Computed values

compound	space group	system	theory	remark	V/N [Å^3/atom]	experiment
SrNi2As2	I4/mmm	(001) plane strained biaxially by -1.2%	PBE	-	18.3	-
Ge3C	P6_3mc	-	GFN1-xTB (tight binding)	-	18.6	-
RuCoNi2Si8	R3m	at 6 GPa	PET-MAD-S 1.6 (machine-learned potential)	-	12.8	-
MgZn5O6	P31m	-2.25% biaxial strain in the (0001) plane	PBE	-	12.1	-
sylvite (KCl)	-	-	PBEsol	-	30.5	volume = 30.94 Å³/atom (diffraction)
InFeO3	P6_3/mmc	-	PET-OMat-S (machine-learned potential)	-	12.3	volume = 11.67 Å³/atom (296 K, diffraction)
ordered CdS0.5Se0.5	P3m1	-	PET-OMAD-S (machine-learned potential)	-	26.4	-
cubic BaTiO3	Pm-3m	-	PBEsol	-	12.5	volume = 12.89 Å³/atom (diffraction)
wurtzite CdSe	P6_3mc	-1% axial strain in the [0001] direction	bond-order (force field)	-	27.5	unstrained CdSe (P63mc): volume = 28.05 Å³/atom (diffraction)
ordered In0.25Al0.75N	P3m1	P = 10 GPa	PBEsol	-	11.1	-
ordered Cd0.25Hg0.75Se	P-43m	(001) plane strained biaxially by -1.5%	Stillinger-Weber (force field)	-	27.6	-
ordered PbS0.6Te0.4	I4/mmm	(110) plane strained biaxially by -0.75%	rev-vdW-DF2	-	30.8	-
ordered Ga0.5Al0.5P	P3m1	-2% axial strain in the [11-20] direction	PET-OMat-S+D3(BJ) (machine-learned potential)	-	20.0	-
CSi3	P3m1	-	rSCAN	-	14.7	-
ordered Si0.25Ge0.75	P-6m2	-	Tersoff (force field)	-	21.9	-
MgZnO2	Pmc21	+2% uniaxial strain along [100]	PET-MAD-S 1.6 (machine-learned potential)	-	11.9	-
PrBi2O4I	P4/mmm	P = 4 GPa	PBEsol	-	17.5	PrBi2O4I (P4/mmm) at ambient pressure: volume = 18.94 Å³/atom (diffraction)
ordered Zr0.5Ti0.5Si2	Pmmn	(010) plane strained biaxially by +3%	PBE	-	16.3	-
Ti4WC2N3	R3m	-	PET-MAD-S 1.6 (machine-learned potential)	-	9.9	-
La4Se3S2O2	Amm2	P = 1 GPa	MACE-MPA-0 (machine-learned potential)	-	24.4	-
LaNiSi	I4_1md	-	PBE	-	20.5	-
MoO3	Cmcm	-	rev-vdW-DF2	-	12.7	MoO3 (Pnma): volume = 12.69 Å³/atom (diffraction)
Ba2SrTi3O9	Cm	-	PBE+U	doubtful	12.9	-
Sr2ScTaO6	R-3	-	SevenNet-l3i5 (machine-learned potential)	-	13.5	-